* ordered Mo0.75W0.25Te2 (Imm2, No. 44), under uniaxial strain of -2.4% in the [100] direction, other dimensions fixed: rev-vdW-DF2 computed energy band gap 0.67 eV
* MoW3Rh8 (Cm), Imm2 order: r2SCAN computed energy band gap 0.00 eV
* As2Ga3P (C2/m, No. 12), C2/m ordering, 50% unlike pairs: optB88-vdW computed energy band gap 0.00 eV
* ordered NbW0.5Mo0.5 (Fm-3m, No. 225): PBEsol+DMFT computed energy band gap 0.00 eV
* YRu2Cd3 (P6/mmm), at 10 GPa: HISS computed energy band gap 0.00 eV
* GeMgO3 (Pnma, No. 62), in the MgSiO3 lattice: RS-DDH computed energy band gap 7.58 eV [observed: unstrained GeMgO3 (Pbca): optical gap 5.68 eV (polycrystal, 295 K, diffuse reflectance)]
* C8H6F3NO (P-1, No. 2), at 3 GPa: GW (G0W0@HSE06) computed energy band gap 5.84 eV
* OSeSn (P3m1, No. 156): TASK computed energy band gap 0.00 eV
* AuGe2Pd8 (C2/m, No. 12): SG4 computed energy band gap 0.00 eV
* Al4Pd5Y (P4/mmm, No. 123), under uniaxial strain of +1.5% in the [100] direction, other dimensions fixed: SCAN+rVV10 computed energy band gap 0.00 eV
* AgHfPd (I4mm, No. 107): optPBE-vdW computed energy band gap 0.00 eV
* Au2Ba2F2STe (P4mm, No. 99): revTPSS computed energy band gap 0.63 eV
* CrP4V3 (Pm, No. 6), +1% biaxial strain parallel to (001): HSE06 computed energy band gap 0.00 eV
* HfSi2 (P6_222, No. 180), in the TiSi2 lattice: r2SCAN computed energy band gap 0.00 eV [observed: unstrained HfSi2 (Cmcm): band gap 0 eV (metallic, no gap)]
* NiSe2 (Pbca, No. 61): OFR2 computed energy band gap 0.00 eV
* ordered Zr0.5Ti0.5Ag4 (C2/m, No. 12): LDA computed energy band gap 0.00 eV
* Fe4NiPt4 (I4/mmm, No. 139), at 8 GPa: HSE06 computed energy band gap 0.00 eV
* HgMg3S2Te2 (R3m, No. 160): r²SCANh computed energy band gap 1.18 eV
* Br4LiY (P2/m, No. 10), uniaxial [010] strain of +2%: LDA (VWN) computed energy band gap 2.98 eV
* Cu2GaPdSc4 (R-3m, No. 166), -0.5% biaxial strain parallel to (11-20): r2SCAN computed energy band gap 0.00 eV
* NiSeTl (C2/m, No. 12): HSE06 computed energy band gap 0.00 eV
* Hf3N6VZr2 (P3m1, No. 156), +1% biaxial strain parallel to (0001): HSE06 computed energy band gap 0.00 eV
* AsGeHRb2 (P2_1/m, No. 11): HSE06 computed energy band gap 0.88 eV
* Cl2Mg, sheet: HSE12s computed energy band gap 7.67 eV
* CH7Ga3O (P-1, No. 2): DD-r²SCANH computed energy band gap 4.91 eV
* HgZn5Se4Te2 (P31m): HSE06 computed energy band gap 1.46 eV
* Al2Mg6Sr (P4/mmm, No. 123), -0.75% biaxial strain parallel to (001): N12-SX computed energy band gap 0.00 eV
* ZnAc2O4 (I4/mmm), +0.5% biaxial strain in the (001) plane: HSE06 computed energy band gap 2.49 eV
* HfZrTi2O8 (Cm), -1.6% biaxial strain in the (001) plane: PBEsol computed energy band gap 2.74 eV
* CuInSbS4 (Imma): HSE06 computed energy band gap 0.00 eV
* AgAuNiSn (P3m1): PBEsol computed energy band gap 0.00 eV
* Mo3Pd5 (Pmm2, No. 25): WC computed energy band gap 0.00 eV